* Sb1 Te1 U1 (space group P4/nmm, tetragonal): MACE-MPA-0 (machine-learned potential) cell volume per atom 28 Å³/atom [experimental value: volume 28.15 Å³/atom (diffraction)]
* GeSi2 (space group P-3m1), +2.4% biaxial strain in the (0001) plane: Tersoff (force field) cell volume per atom 22 Å³/atom
* Lu4FeCd3 (space group P4/mmm): HSE06 computed VBM–CBM gap 0.0 eV
* vacancy-ordered double perovskite Rb<sub>2</sub>SnCl<sub>6</sub>: GGA-PBEsol isotropic Poisson ratio (VRH) 0.272, longitudinal sound speed in the polycrystalline material 2.671 km s⁻¹, v<sub>t</sub> (polycrystal) 1.494 km s⁻¹, Debye temperature from elastic constants 162.4 K
* B2 N1 P1 (space group P3m1, trigonal): r2SCAN+rVV10 cell volume per atom 11 Å³/atom
* Pt1 Rh1 Sc1 Sn1 (space group I-4m2, tetragonal), +1.5% biaxial strain in the (110) plane: LDA computed VBM–CBM gap 0.0 eV
* Ge3Si4C3 (space group R3m), at 6 GPa: r²SCAN volume strain ε<sub>V</sub> -4.762 %
* F2 Xe1 (space group I4/mmm, tetragonal), at 8 GPa: LDA frequency of the lowest Γ-point optical mode (negative values denote imaginary frequencies) 201.0 1/cm